monoclinic AgCuZnSnSe₄ (C2, #5), C2 ordered phase
functional: hybrid DFT (HSE06)
theoretical bandgap energy: 0.97 eV
experimental value: AgCuZnSnSe4 (alloy, I-4): band gap = 1.12 eV (film)

rhombohedral Al₇PAs₂Sb₄ (R3m, #160)
functional: PBEsol+D3
theoretical bandgap energy: 0.39 eV